DFT results

compound, symmetry, system, method, result, expt.
magnesium orthogermanate, "I-42d, #122", (001) in-plane biaxial strain of -1.5%, DD-r²SCANH, calculated Eg 7.04 eV, "Mg2GeO4 (spinel, Fd-3m): optical gap = 5.1 eV (film, spectroscopic ellipsometry)"
tungsten disulphide, "P-6m2, #187", pressure: 1.5 GPa, HSEsol, calculated smallest direct gap 2.448 eV; hole effective mass (harmonic mean over directions) 0.754 m₀, "WS2 (phase not stated) at ambient pressure: smallest direct gap = 1.93 eV (single crystal, 5 K, exciton transition at K point, optical absorption); WS2 (single layer, P63/mmc): hole mass = 0.4 m_e (monolayer, film, 110 K, ARPES)"
AlZn2Ti5, "I4/mmm, #139", -, r²SCAN, stiffness matrix element C33 156.9 GPa; stiffness matrix element C44 101.2 GPa; ν_VRH 0.284; aggregate compressional wave velocity VP 6.164 km/s; shear sound speed (polycrystalline) 3.383 km/s; θD^el 446.6 K, -
Pt4YCa3, "I4/mmm, #139", under uniaxial strain of +1.5% in the [001] direction, r²SCAN+D3(BJ), V/N 20.5 Å3/atom, -